Calculations on Hg2SSe (P-4m2) (+1% biaxial strain in the (001) plane, other dimensions held) with r2SCAN (remark: doubtful: it includes the strain energy of another functional's geometry) yield an energy relative to the unstrained cell of 6.876 meV/atom.
With PBE+U, we obtain for V3MoCu2O8 (C2/m) a lattice constant a of 10.59 Å, a lattice constant b of 6.045 Å, a lattice constant c of 6.114 Å and a β of the conventional cell of 125.0 °.
Calculations on TbCo2Ni3 (Cmmm) (+2% biaxial strain in the (100) plane, other dimensions held) with PBEsol yield a net moment of 1.63 μB/atom.
Calculations on W2Re2Se7Te (P3m1) with PBE+D3(BJ) yield an energy of formation of -0.24 eV/atom.
Calculations on Ca2SnPBr3 (P4/mmm) (-0.75% uniaxial strain along [100]) with LDA yield a density of states within about 0.2 eV of the Fermi level of 0.110 states/eV per atom.
With LDA, we obtain for CdMnTe2 (I-42d) (remark: not the ground state) an energy of formation of -0.13 eV/atom.
Calculations on PtAgCuAl (F-43m) with SevenNet-0 (machine-learned potential) yield a lowest optical phonon at the zone centre (negative if imaginary) of 106.1 cm⁻¹.
With GW (G0W0 from PBE), we obtain for Ca2NH (P-3m1) a calculated smallest direct gap of 2.642 eV.
Calculations on SiO2 (I4/mmm) with r2SCAN yield a volume of 17.4 Å³/atom. As measured, SiO2 (P3221) has a volume of 12.57 Å³/atom (diffraction).
Calculations on wurtzite CdTe (P63mc) with PBE0@PBE yield a calculated smallest direct gap of 2.202 eV. Measurements on CdTe (P63mc) find a band gap of 1.47 eV (film, UV-Vis absorption).
With TPSS, we obtain for CrN (I4/mmm) (remark: doubtful) a density of states within about 0.4 eV of the Fermi level of 0.264 states/eV per atom.
Calculations on SrAg2Hg (Cmcm) (+1.2% uniaxial strain along [001]) with PBE yield a lattice constant a of 4.836 Å, a lattice constant b of 11.19 Å, a lattice constant c of 7.524 Å, a density of 8.225 g/cm³, a mean distance to the nearest neighbour of 2.996 Å and a shortest distance from Sr to its first shell of neighbours of 3.316 Å.